First-principles data

Compound  Space group  Case  Theory  Remark  Result  experimental value
Nb₂Ir₅Al  Pmmm  -  DFT-r2SCAN  -  E_f -0.70 eV per atom  -
NbMo  R3̄m  -  PET-OMAD-S (machine-learned potential)  -  E_f 0.29 eV per atom  -
HgZn₄SeTe₄  Cm  at 4.5 GPa  DFT-HSE06  -  calculated VBM–CBM gap 1.62 eV  -
Sr₄ZnCdGe₄O₂S₁₂  P4̄  -  DFT-PBEsol  -  CBM effective mass 0.26 m_e  -
Tl₃WO₃F₃  R3  at 2 GPa  DFT-HSE06  -  relative volume change -6.607 %  -
CoNi₃Ge₂  P4mm  -  WC  -  calculated VBM–CBM gap 0.00 eV  -
C₁₄H₂₄Ge₂  C2/m  at 4 GPa  r²SCAN+D3(BJ)  -  average volume per atom 8.0 Å^3/atom  -
ordered Sn₀.₀₆₂₅Ge₀.₁₂₅Si₀.₈₁₂₅  P4̄2m  -  MACE-MPA-0 (machine-learned potential)  -  E_f 0.04 eV per atom  -
Sc₂CoAl  P4/mmm  on the lattice of Sc2CoIn  DFT-PBEsol  -  total magnetic moment per atom 0.14 μB/atom  -
CrAsSiO  Pmmn  spins parallel  DFT (LDA)  -  total magnetic moment per atom 0.94 μB/atom  -
C₃H₃IO₂  Cmce  -  r²SCAN+D3(BJ)  -  cell parameter a 6.261 Å; unit cell dimension b 5.598 Å; c lattice constant 27.40 Å; theoretical density 2.739 g/cm³; avg. NN distance rNN 1.211 Å; minimum first-shell distance around H 1.009 Å  a = 6.484, b = 5.637, c = 27.519 Å (213 K, diffraction, on the paper's own axes)
C₇H₃F₂N  P2₁/m  at 1.5 GPa  HSE06+D3  -  maximum first-shell bond length around hydrogen 1.080 Å; relative volume change -9.851 %  -
V3Ru2  P4/mmm  -  PET-OMat-S (machine-learned potential)  -  average volume per atom 13.5 Å^3/atom  -
Cu₂FeAlO₄  P3̄m1  -  MS-B86bl  -  maximum atom-resolved spin moment 1.012 Bohr magnetons  -
Ba₂CdPBi  Cmc2₁  -  DFT-r2SCAN  doubtful: this method may have relaxed the cell to another structure than the given one  average volume per atom 35.7 Å^3/atom  -
HfVPt₂Se₈  P2/m  spins alternating (010) planes  r²SCAN+D3(BJ)  -  total magnetic moment per atom 0.02 μB/atom  -
C₁₄H₁₄F₂N₂OZn  P1̄  -  rMS-RPBEl  doubtful: it includes the strain energy of another functional's geometry  E_f -0.24 eV per atom  -
NaLiRaSnSe₄  I4̄  -2.4% biaxial strain in the (001) plane, other dimensions held  DFT-PBEsol  -  strong-absorption onset (α = 10 μm⁻¹) 2.514 eV; R at 589 nm 26.32 %; n at 589 nm 3.107; optical constant k at λ = 589 nm 0.035; n at 193 nm 1.850; optical constant k at λ = 193 nm 2.023  -
C₅FeO₅  C2/c  at 1.5 GPa  HSE06+D3  -  average volume per atom 14.2 Å^3/atom  C5FeO5 (C2/c) at ambient pressure: volume = 16.01 Å³/atom (diffraction)
RuPb₂  P4/mmm  -  DFT-PBEsol  -  frequency of the lowest Γ-point optical mode (negative values denote imaginary frequencies) 54.38 1/cm  -
C₄H₃N₃  Pc  +4.5% uniaxial strain along [001]  r²SCAN+D3(BJ)-ATM  -  average volume per atom 10.7 Å^3/atom  unstrained C4H3N3 (Pc): volume = 10.74 Å³/atom (158 K, diffraction)
CsLiCdSe2  Cm  -  PET-MAD-S 1.6 (machine-learned potential)  -  E_f -1.23 eV per atom  -
SrScPt2Ga2  P-3m1  -  HSEsol  without LO-TO splitting  top zone-centre optical mode 246 1/cm  -
Zn₃Hg₂S₄Te  Imm2  +1.6% biaxial strain in the (001) plane, other dimensions held  optB88-vdW  -  density of states within about 0.2 eV of the Fermi energy 0.036 states/eV per atom  -